orthorhombic Rb(H₂SeO₃)(HSeO₃) [P2₁2₁2₁, no. 19] by r2SCAN0 -> V/N 13.7 A^3/atom; vs measured: volume 13.84 Å³/atom (diffraction)
2H-WSe2 [P63/mmc] by PBE0 -> enthalpy of formation -0.64 eV atom⁻¹; vs measured: formation enthalpy -185.3 kJ/mol (298 K)
alpha-manganese orthosilicate by r2SCAN+rVV10 -> enthalpy of formation -2.45 eV atom⁻¹; vs measured: formation enthalpy -1730.5 kJ/mol (298 K)
CsCl-type YAg by r2SCAN0 -> lattice parameter a 3.633 angstrom; vs measured: a = 3.62 Å (CsCl type, 298 K)
Mo5Ge3 [P63/mcm] by PBE -> total magnetic moment per atom 0.00 μ_B/atom
GdMnO3 [Pnma] by r2SCAN+D4 -> longitudinal sound speed 5.91 km s⁻¹, shear wave velocity 3.11 km s⁻¹, Debye temperature (Θ_D) 455 K; vs measured: Debye temperature 474 K (calorimetric, approximate, from low-temperature specific heat)
monoclinic Bi₃O₄Cl [C2/c, no. 15] by r2SCANh -> V/N 19.0 A^3/atom; vs measured: volume 18.66 Å³/atom (293 K, diffraction)
fluorite-type AuGa₂ by r2SCAN+D3 -> enthalpy of formation -0.21 eV atom⁻¹
jeppeite (potassium hexatitanate) by r2SCAN -> V/N 12.8 A^3/atom; vs measured: volume 12.73 Å³/atom (diffraction)
tetragonal CsAuCl₃ perovskite, geometry optimized at the r²SCAN+rVV10 level by G0W0 and the Wannier-Mott model, for the lowest exciton, which may be dark or indirect (remark: with the binding by the Wannier–Mott model) -> calculated E_g^opt 1.12 eV
andradite garnet Ca₃Fe₂Si₃O₁₂ by BLYP -> calculated minimum vertical gap between the valence and conduction bands 0.93 eV
weissbergite (thallium antimony sulfide) [P1̄, no. 2], geometry optimized at the r²SCAN+rVV10 level by r2SCANh -> calculated minimum vertical gap between the valence and conduction bands 2.00 eV; vs measured: smallest direct gap 1.69 eV (300 K, reflectivity)
Heusler Mn₂VAl [Fm3̄m, no. 225] by r2SCAN+rVV10 -> V/N 13.7 A^3/atom
hexagonal vanadium diboride by HSE06+D3 -> V/N 7.3 A^3/atom; vs measured: volume 7.82 Å³/atom (diffraction)
brucite magnesium hydroxide, r2SCAN-D4 optimized structure by r2SCAN (remark: of the electrons alone, at long wavelengths) -> refractive index (RI) 1.59, optical anisotropy Δn 0.00397; vs measured: refractive index 1.57, size of the birefringence 0.021 (brucite)
RhAs3 [Im-3] by BLYP -> lattice parameter a 8.740 angstrom; vs measured: a = 8.443 Å
tetragonal Zn₃P₂S₈ [P4̄n2, no. 118] by PBEsol -> lattice parameter a 7.727 angstrom, cell parameter along the c axis 9.040 angstrom; vs measured: a = 7.823, c = 9.053 Å (diffraction)
trigonal cobalt(II) bromide [P3̄m1, no. 164], r2SCAN+U+rVV10 relaxed structure by CAM-B3LYP -> calculated band gap E_g 6.45 eV; vs measured: CoBr2 (P-3m1): band gap 3.0 eV (film, 1 layer, scanning tunnelling spectroscopy)
bixbyite-type thulium(III) sulfide by LDA (remark: 4f levels left out) -> calculated minimum vertical gap between the valence and conduction bands 1.93 eV
β-palladium hydride by rVV10 -> rigidity modulus μ of the isotropic aggregate 32.8 GPa, isotropic Young's modulus 92.4 GPa, Poisson's ratio (polycrystalline average) 0.407, elastic stiffness coefficient c11 185 GPa, elastic stiffness coefficient c12 156 GPa, elastic stiffness coefficient c13 156 GPa
tetragonal sodium borohydride [P4₂/nmc, no. 137] by BEEF-vdW -> enthalpy of formation -0.32 eV atom⁻¹; vs measured: NaBH4 (Fm-3m): formation enthalpy -188.6 kJ/mol (298 K)
CsYHgSe3 [Cmcm], on the r2SCAN+rVV10 structure by r2SCAN0 -> calculated band gap E_g 3.25 eV; vs measured: band gap 2.54 eV (orthorhombic, single crystal, (001) face, measured on (001) crystal face)
tetragonal bismuth copper oxyselenide [P4/nmm, no. 129], at the r2SCAN geometry by r2SCAN0 -> calculated minimum vertical gap between the valence and conduction bands 2.12 eV
rock-salt cesium fluoride [Fm3̄m, no. 225] by vdW-DF-cx -> enthalpy of formation -2.76 eV atom⁻¹; vs measured: formation enthalpy -553.5 kJ/mol (cubic, 298 K)